Simulation summary

PBE+D3 run on InGaAl2Sb4 in Pmm2, neutral H interstitial, 32-atom cell finished: computed widest gap near the Fermi level = 0.315 eV, computed gap between filled and empty levels = 0.000 eV
DFT-PBEsol run on hexagonal MoRu(11-20) surface in #187, 5.5 Å thick finished: mean distance to the nearest neighbour = 2.567 Å, distance between the film's outermost nuclei = 3.774 Å, shortest distance between two atoms = 2.558 Å
DFT (LDA) run on tetragonal ordered Cd0.2Zn0.8Se(100) surface in #119, 4.0 Å thick finished: electron affinity = 3.72 eV
PET-OMat-S (machine-learned potential) run on monoclinic HfSi5N8 in #6, cerium-for-silicon substitution (CeSi) (site 5 of 5), on 1 of 15 sublattice sites finished: substitution energy = 1.47 eV
DFT-PBEsol run on orthorhombic TiVO4 in #65 finished: formation energy = -2.76 eV/atom
DFT-PBEsol run on rhombohedral AlBN2 in #160 finished: computed smallest direct gap = 3.787 eV
DFT-PBE run on rhombohedral ZnSnO3 in #155 finished: computed widest gap near the Fermi level = 1.227 eV, computed gap between filled and empty levels = 1.227 eV; vs lab value: ZnSnO3 (R-3): optical gap = 3.7 eV (at an unstated temperature, by optical absorption)
DFT (LDA) run on 3R-MoS2 in R3m, sheet, 3 layers (remark: doubtful) finished: electron affinity = 4.65 eV; vs lab value: MoS2 (P63/mmc): electron affinity = 4 eV
DFT-PBEsol run on tetragonal ordered Nb0.5Ta0.5C(110) surface in #123, 4.4 Å thick finished: density of states within about 0.2 eV of the Fermi level = 0.391 states/eV per atom
DFT-r2SCAN run on Fe2P-type Pt2Ge in P-62m, (10-10) surface, 17.8 Å film finished: work function = 5.11 eV
DFT (LDA) run on cubic NiSi2 in #225, neutral silicon-on-nickel antisite defect (SiNi), cell size N_atoms = 24 finished: density of states within about 0.4 eV of the Fermi level = 0.284 states/eV per atom
DFT-PBEsol run on tetragonal CoNiAl2(110) surface in #123, 4.0 Å thick finished: density of states within about 0.2 eV of the Fermi level = 0.848 states/eV per atom
DFT-PBE run on hexagonal RuIr in #187 (remark: doubtful: it includes the strain energy of another functional's geometry) finished: formation energy = -0.01 eV/atom
DFT-PBE run on tetragonal SnTiO4 in #109 finished: lattice constant a = 6.703 Å, lattice constant c = 6.235 Å, density = 5.466 g/cm³, mean distance to the nearest neighbour = 1.984 Å, shortest distance between two atoms = 1.961 Å
DFT-PBE run on orthorhombic ordered Sn0.5Ge0.5N(010) surface in #46, 11.5 Å thick (remark: doubtful: it includes the strain energy of another functional's geometry) finished: surface energy = 1.00 J/m2
DFT-HSE06 run on tetragonal ordered Sr0.5Ca0.5 in #123 finished: computed band gap = 0.00 eV
DFT-PBEsol run on beta-LiGaO2 finished: formation energy = -2.10 eV/atom
SevenNet-l3i5 (machine-learned potential) run on orthorhombic SnCa2ZnHf4O12 in #71 finished: formation energy = -2.96 eV/atom
DFT-PBE run on trigonal Sn3STe2 in #164, neutral tellurium monovacancy (VTe), 24-atom cell, chemical potentials of the pure elements (remark: doubtful) finished: formation energy = 1.71 eV
DFT-PBE run on D022-TiGa3 in I4/mmm, (100) surface, 7.6 Å film finished: work function = 4.34 eV
WC run on ZnSe finished: volume = 22.3 Å³/atom; vs lab value: volume = 22.55 Å³/atom (diffraction)
rev-vdW-DF2 run on monoclinic ordered Sn0.5Ge0.5Se in #11, sheet, 1 ML finished: mean electron effective mass = 0.18 m_e
RPBE run on orthorhombic CoFe(010) surface in #65, 4.0 Å thick finished: work function = 4.47 eV
DFT-PBE run on trigonal Ga6As2PSb3 in #157 finished: density of states within about 0.4 eV of the Fermi level = 0.061 states/eV per atom, energy of mixing from Ga2AsSb and Ga2PSb in the P3m1 structure = -1.373 meV/atom